* KNbSe2 in P63/mmc: DD-r²SCANH with spin-orbit coupling computed band gap 1.39 eV
* GaVO₄ in No. 74: HSE06 computed band gap 2.95 eV
* AlVMo2O6 in R32: r2SCAN computed band gap 0.65 eV
* cubic double perovskite Ba₂ScTaO₆: HSE06 computed band gap 4.68 eV; vs experiment: band gap 4.66 eV (powder, diffuse reflectance)
* Ag2BaSnS4 in I222: HSE06 computed band gap 1.22 eV; vs experiment: band gap 1.77 eV (orthorhombic, single crystal)
* CaYbTe2 in Pnma: PBE computed band gap 0.00 eV
* Li4Y3Si4 in Immm: PBE computed band gap 0.00 eV
* chalcopyrite CuFeSe₂: HSE06 computed band gap 1.46 eV
* CsTlO2 in R-3m: HSE06+D3 computed band gap 2.34 eV
* Ba₂CuO₂F₂ in No. 139: r2SCAN computed band gap 0.45 eV
* BaCaCl4 in C2/c: r²SCAN+rVV10 computed band gap 5.98 eV
* RbKI₂ in No. 166: HSE06 computed band gap 4.96 eV
* CoMnO2 in I-42d: r²SCAN+U computed band gap 0.65 eV
* DyPt4In in F-43m: PBE (remark: 4f levels left out) computed band gap 0.00 eV
* La2Au3Ga5 in P4mm: r2SCAN computed band gap 0.00 eV
* CsAuO in I4/mmm: HSE06 computed band gap 2.51 eV